DFT results

[r2SCAN] SiGe (space group #156): C33 = 205.6 GPa, C44 = 49.72 GPa, Voigt-Reuss-Hill Poisson ratio ν_VRH = 0.203, hardness (Vickers, empirical estimate) = 9.499 GPa, longitudinal sound speed in the polycrystalline material = 6.560 km s⁻¹, S-wave velocity of the polycrystalline material = 4.006 km s⁻¹
[LDA] tetragonal bismuth oxychloride (space group #129): C33 = 79.09 GPa, C44 = 27.27 GPa, Voigt-Reuss-Hill Poisson ratio ν_VRH = 0.296
[PBEsol] Sc6GaTe2 (space group #189): C33 = 111.2 GPa, C44 = 58.16 GPa, Voigt-Reuss-Hill Poisson ratio ν_VRH = 0.248, longitudinal sound speed in the polycrystalline material = 5.240 km s⁻¹, S-wave velocity of the polycrystalline material = 3.031 km s⁻¹, elastic-constant Debye temperature TD = 359.1 K
[r2SCAN] Y3InN4 (space group #139): C33 = 295.9 GPa, C44 = 120.8 GPa, Voigt-Reuss-Hill Poisson ratio ν_VRH = 0.225, longitudinal sound speed in the polycrystalline material = 7.065 km s⁻¹, S-wave velocity of the polycrystalline material = 4.209 km s⁻¹, elastic-constant Debye temperature TD = 572.5 K
[GFN1-xTB (tight binding)] 3R-WS2 (space group R3m): C33 = 75.99 GPa, C44 = 14.38 GPa
[PBE] MgIn3 (space group #123), started as P4/mmm: C33 = 52.67 GPa, C44 = 10.05 GPa, Voigt-Reuss-Hill Poisson ratio ν_VRH = 0.370, longitudinal sound speed in the polycrystalline material = 2.889 km s⁻¹, S-wave velocity of the polycrystalline material = 1.312 km s⁻¹, elastic-constant Debye temperature TD = 149.3 K
[PBE] ScY2AlO6 (space group R3): C33 = 199.1 GPa, C44 = 72.08 GPa, Voigt-Reuss-Hill Poisson ratio ν_VRH = 0.305, longitudinal sound speed in the polycrystalline material = 7.386 km s⁻¹, S-wave velocity of the polycrystalline material = 3.912 km s⁻¹, elastic-constant Debye temperature TD = 562.8 K
[PBE] α-gallium nitride: C33 = 353.9 GPa, C44 = 89.22 GPa, Voigt-Reuss-Hill Poisson ratio ν_VRH = 0.246, hardness (Vickers, empirical estimate) = 15.76 GPa, longitudinal sound speed in the polycrystalline material = 7.240 km s⁻¹, S-wave velocity of the polycrystalline material = 4.203 km s⁻¹ [experiment: C33 = 398 GPa (wurtzite, single crystal, bulk), C44 = 105 GPa (wurtzite, single crystal, bulk), Poisson's ratio = 0.23 (wurtzite), Vickers hardness = 12 GPa (295 K), longitudinal speed of sound = 7.8 km/s (from the single-crystal elastic constants), transverse speed of sound = 4.44 km/s (from the single-crystal elastic constants)]
[LDA] Y3AlN4 (space group #166): C33 = 378.8 GPa, C44 = 120.0 GPa
[r2SCAN] CaMg2As2 (space group #164): C33 = 96.55 GPa, C44 = 43.60 GPa, Voigt-Reuss-Hill Poisson ratio ν_VRH = 0.204, longitudinal sound speed in the polycrystalline material = 5.685 km s⁻¹, S-wave velocity of the polycrystalline material = 3.468 km s⁻¹, elastic-constant Debye temperature TD = 399.3 K
[PBEsol] titanium dioxide (space group #180): C33 = 107.4 GPa, C44 = 8.16 GPa, Voigt-Reuss-Hill Poisson ratio ν_VRH = 0.421, longitudinal sound speed in the polycrystalline material = 6.573 km s⁻¹, S-wave velocity of the polycrystalline material = 2.423 km s⁻¹, elastic-constant Debye temperature TD = 303.6 K [experiment: TiO2 (rutile, P42/mnm): longitudinal speed of sound = 9.262 km/s (single crystal, 298 K, Hill average from single-crystal constants, ultrasonic pulse), transverse speed of sound = 5.14 km/s (polycrystal), Debye temperature = 760 K; TiO2 (tetragonal): Poisson's ratio = 0.268 (polycrystal, 293 K)]
[PBE] CsRbH2 (space group #166): C33 = 19.62 GPa, C44 = 8.40 GPa, Voigt-Reuss-Hill Poisson ratio ν_VRH = 0.203, longitudinal sound speed in the polycrystalline material = 2.597 km s⁻¹, S-wave velocity of the polycrystalline material = 1.585 km s⁻¹, elastic-constant Debye temperature TD = 166.9 K
[PBEsol] wurtzite ZnO (space group P63mc): C33 = 217.1 GPa, C44 = 35.98 GPa [experiment: C33 = 210.9 GPa (single crystal), C44 = 42.47 GPa]
[LDA] Sc2AlN3 (space group #164): C33 = 506.5 GPa, C44 = 154.0 GPa, Voigt-Reuss-Hill Poisson ratio ν_VRH = 0.216, longitudinal sound speed in the polycrystalline material = 10.13 km s⁻¹, S-wave velocity of the polycrystalline material = 6.098 km s⁻¹, elastic-constant Debye temperature TD = 933.4 K
[PBE] sodium lanthanum titanate (space group #123): C33 = 310.0 GPa, C44 = 81.02 GPa, Voigt-Reuss-Hill Poisson ratio ν_VRH = 0.278, longitudinal sound speed in the polycrystalline material = 7.813 km s⁻¹, S-wave velocity of the polycrystalline material = 4.331 km s⁻¹, elastic-constant Debye temperature TD = 628.8 K
[PBE] ScIn2GaO6 (space group R3): C33 = 229.1 GPa, C44 = 61.72 GPa, Voigt-Reuss-Hill Poisson ratio ν_VRH = 0.323, longitudinal sound speed in the polycrystalline material = 6.461 km s⁻¹, S-wave velocity of the polycrystalline material = 3.301 km s⁻¹, elastic-constant Debye temperature TD = 479.7 K
[PBE+D3(BJ)] 1T-hafnium disulfide: C33 = 44.37 GPa, C44 = 12.28 GPa, Voigt-Reuss-Hill Poisson ratio ν_VRH = 0.211
[LDA] zinc selenide (space group #186), on the lattice of ZnS: C33 = 196.1 GPa, C44 = 17.49 GPa
[LDA] Zn3S2Te (space group #156): C33 = 135.9 GPa, C44 = 26.63 GPa, Voigt-Reuss-Hill Poisson ratio ν_VRH = 0.305, longitudinal sound speed in the polycrystalline material = 4.745 km s⁻¹, S-wave velocity of the polycrystalline material = 2.514 km s⁻¹, elastic-constant Debye temperature TD = 301.7 K
[r2SCAN+rVV10] MgSnSe2 (space group #123): C33 = 139.6 GPa, C44 = 24.24 GPa, Voigt-Reuss-Hill Poisson ratio ν_VRH = 0.258, longitudinal sound speed in the polycrystalline material = 4.534 km s⁻¹, S-wave velocity of the polycrystalline material = 2.589 km s⁻¹, elastic-constant Debye temperature TD = 297.3 K
[rVV10] 2H-tungsten ditelluride: C33 = 50.10 GPa, C44 = 16.25 GPa, Voigt-Reuss-Hill Poisson ratio ν_VRH = 0.218
[PBEsol] In2BP2As (space group #156): C33 = 180.4 GPa, C44 = 28.81 GPa, Voigt-Reuss-Hill Poisson ratio ν_VRH = 0.348, hardness (Vickers, empirical estimate) = 3.679 GPa
[PBEsol] AlGa2Sb3 (space group #156): C33 = 104.2 GPa, C44 = 26.79 GPa, Voigt-Reuss-Hill Poisson ratio ν_VRH = 0.257, hardness (Vickers, empirical estimate) = 4.588 GPa, longitudinal sound speed in the polycrystalline material = 4.269 km s⁻¹, S-wave velocity of the polycrystalline material = 2.440 km s⁻¹
[AM05] sulfur (space group #154) (remark: doubtful: it relaxed to a cell whose proportions differ from the given one's by over 8%): C33 = 100.2 GPa, C44 = 2.31 GPa, Voigt-Reuss-Hill Poisson ratio ν_VRH = 0.230 [experiment: S (amorphous, glassy): Poisson's ratio = 0.379 (273 K)]
[r2SCAN] Cu2CdZnO4 (space group #123): C33 = 217.6 GPa, C44 = 57.50 GPa, Voigt-Reuss-Hill Poisson ratio ν_VRH = 0.385, longitudinal sound speed in the polycrystalline material = 5.691 km s⁻¹, S-wave velocity of the polycrystalline material = 2.460 km s⁻¹, elastic-constant Debye temperature TD = 378.4 K
[PBE] AlBN2 (space group P3m1): C33 = 621.3 GPa, C44 = 121.1 GPa
[PBE] Ba2ZrTiO6 (space group #99): C33 = 186.9 GPa, C44 = 86.26 GPa, Voigt-Reuss-Hill Poisson ratio ν_VRH = 0.239, longitudinal sound speed in the polycrystalline material = 6.453 km s⁻¹, S-wave velocity of the polycrystalline material = 3.779 km s⁻¹, elastic-constant Debye temperature TD = 514.7 K
[PBEsol] CuZnO2 (space group #156): C33 = 218.8 GPa, C44 = 19.00 GPa
[LDA] SnGeSeTe (space group R3m): C33 = 55.45 GPa, C44 = 39.22 GPa, Voigt-Reuss-Hill Poisson ratio ν_VRH = 0.227, longitudinal sound speed in the polycrystalline material = 3.687 km s⁻¹, S-wave velocity of the polycrystalline material = 2.191 km s⁻¹, elastic-constant Debye temperature TD = 244.0 K
[LDA] YGaN2 (space group #156): C33 = 187.8 GPa, C44 = 31.55 GPa, Voigt-Reuss-Hill Poisson ratio ν_VRH = 0.370, longitudinal sound speed in the polycrystalline material = 5.925 km s⁻¹, S-wave velocity of the polycrystalline material = 2.687 km s⁻¹, elastic-constant Debye temperature TD = 371.6 K
[PBE+D3(BJ)] ZrSnTe4 (space group P-3m1): C33 = 45.74 GPa, C44 = 7.98 GPa
[PBEsol] layered LiRhO2 (space group #166): C33 = 162.1 GPa, C44 = 34.32 GPa, Voigt-Reuss-Hill Poisson ratio ν_VRH = 0.328, longitudinal sound speed in the polycrystalline material = 5.592 km s⁻¹, S-wave velocity of the polycrystalline material = 2.827 km s⁻¹, elastic-constant Debye temperature TD = 448.5 K